{"formula": "Zn2Mo3O8", "sg": "P63mc, No. 186", "xc": "LAK", "volume per atom [Å3/atom]": 11.3, "experiment": "volume = 11.03 Å³/atom (293 K, diffraction)"}
{"formula": "c-Zr3N4", "xc": "r²SCAN", "volume per atom [Å3/atom]": 11.1, "experiment": "volume = 10.94 Å³/atom (diffraction)"}
{"formula": "TlAsSe2", "sg": "P21/c, No. 14", "xc": "GGA-PBEsol", "formation energy from the elements [eV per atom]": -0.21}
{"formula": "Tl2Hg3S4", "sg": "C2/c, No. 15", "case": "based on the r²SCAN-rVV10 crystal structure", "xc": "r²SCAN0", "theoretical Eg (direct) [eV]": 3.26}
{"formula": "orthorhombic Ag2CrO4", "case": "r²SCAN-relaxed geometry", "xc": "G0W0 from r²SCAN", "theoretical Eg (direct) [eV]": 2.46}
{"formula": "2-MnP4", "sg": "P-1", "xc": "optB86b-vdW", "cell length a [Å]": 5.106, "b-axis length [Å]": 5.821, "c-axis length [Å]": 5.854, "unit cell angle ∠(b, c) [deg]": 107.28, "interaxial angle β [deg]": 115.92, "γ [deg]": 93.91, "experiment": "a = 5.861, b = 5.104, c = 5.836 Å (diffraction, on the paper's own axes)"}
{"formula": "Pr2Te4O11", "sg": "C2/c, No. 15", "xc": "rev-vdW-DF2", "remark": "4f levels left out", "theoretical Eg (direct) [eV]": 3.37}
{"formula": "Na2O", "sg": "Fm-3m, No. 225", "xc": "revTPSS", "cell length a [Å]": 5.560, "experiment": "a = 5.56 Å (fcc, 298 K)"}
{"formula": "orthorhombic Ni2Si", "xc": "PBE0", "elastic tensor component C33 [GPa]": 379, "elastic tensor component C44 [GPa]": 84.6, "elastic tensor component C66 [GPa]": 115}
{"formula": "OsSe2", "sg": "Pa-3, No. 205", "xc": "r²SCAN0", "volume per atom [Å3/atom]": 17.4, "experiment": "volume = 17.52 Å³/atom (diffraction)"}
{"formula": "HgCl", "sg": "I4/mmm, No. 139", "xc": "vdW-DF-cx", "volume per atom [Å3/atom]": 27.1, "experiment": "volume = 27.35 Å³/atom (diffraction)"}
{"formula": "InF3", "sg": "R-3c, No. 167", "xc": "HSE06", "theoretical band-gap energy [eV]": 6.33, "experiment": "band gap = 8.2 eV"}
{"formula": "rhodochrosite (MnCO3)", "xc": "r²SCANh", "formation energy from the elements [eV per atom]": -1.81, "experiment": "formation enthalpy = -889.3 kJ/mol (rhodochrosite, 298 K)"}
{"formula": "IrSi3", "sg": "P63mc", "xc": "AM05", "formation energy from the elements [eV per atom]": 0.00}
{"formula": "δ-TiH2", "sg": "Fm-3m", "xc": "RPBE", "magnetic moment per atom [Bohr magnetons per atom]": 0.04}
{"formula": "In6S7", "sg": "P21/m, No. 11", "xc": "PBE0", "theoretical Eg (direct) [eV]": 1.55, "experiment": "band gap = 0.64 eV (single crystal, electrical conductivity and Hall coefficient against temperature)"}
{"formula": "A15 V3Sn", "xc": "r²SCANh", "theoretical Eg (direct) [eV]": 0.44}
{"formula": "lacunar spinel GaNb4S8", "xc": "rev-vdW-DF2", "formation energy from the elements [eV per atom]": -1.11}
{"formula": "GaMo4S8", "sg": "F-43m, No. 216", "xc": "HSE06", "cell length a [Å]": 9.738, "experiment": "a = 9.74 Å (diffraction)"}
{"formula": "rock-salt GdN", "xc": "GGA-PBE", "volume per atom [Å3/atom]": 15.5, "experiment": "volume = 15.62 Å³/atom (diffraction)"}
{"formula": "scheelite-type PbWO4", "sg": "I41/a", "case": "on the r2SCAN structure", "xc": "evGW0", "theoretical Eg (direct) [eV]": 5.42, "experiment": "band gap = 3.9 eV (scheelite)"}
{"formula": "rhombohedral S", "xc": "r²SCANh", "theoretical band-gap energy [eV]": 3.06, "experiment": "S (Fddd): band gap = 2.5 eV"}
{"formula": "CuCd(SeO3)2", "sg": "P21/c, No. 14", "xc": "r²SCAN", "formation energy from the elements [eV per atom]": -0.96}
{"formula": "Ga4SnSe7", "sg": "Pc, No. 7", "case": "based on the r²SCAN-rVV10 crystal structure", "xc": "HISS", "theoretical band-gap energy [eV]": 2.94, "experiment": "band gap = 2.55 eV"}
{"formula": "Pb3Bi2S6", "sg": "Cmcm", "case": "on the r2SCAN+rVV10 structure", "xc": "RPA", "B0 [GPa]": 52}
{"formula": "zinc-blende GaSb", "sg": "F-43m, No. 216", "xc": "r²SCAN-L", "formation energy from the elements [eV per atom]": -0.21, "experiment": "formation enthalpy = -9.9 kcal/mol (298 K)"}
{"formula": "cubic Rb2SnBr6", "xc": "B3LYP", "volume per atom [Å3/atom]": 38.5}
{"formula": "demicheleite-(I) (BiSI)", "case": "based on the r²SCAN-rVV10 crystal structure", "xc": "TASK", "theoretical band-gap energy [eV]": 2.68, "experiment": "band gap = 1.5 eV (powder, room-temperature diffuse reflectance)"}
{"formula": "Heusler Ru2MnGe", "xc": "HSEsol", "cell length a [Å]": 5.927, "experiment": "a = 5.985 Å (L21, 298 K)"}
{"formula": "Ag2WO4", "sg": "Pnn2", "xc": "r²SCAN+D3", "remark": "the highest polar mode's", "zone-center transverse-optic mode frequency ωTO [1/cm]": 890}
{"formula": "BiCu3O2(SeO3)2Cl", "sg": "Pmmn, No. 59", "xc": "LDA", "remark": "of the electrons alone, at long wavelengths", "refr. index": 3.02, "optical anisotropy Δn": 0.843}
{"formula": "Mn3B4", "sg": "Immm", "xc": "revPBE", "volume per atom [Å3/atom]": 8.1, "experiment": "volume = 8.24 Å³/atom (diffraction)"}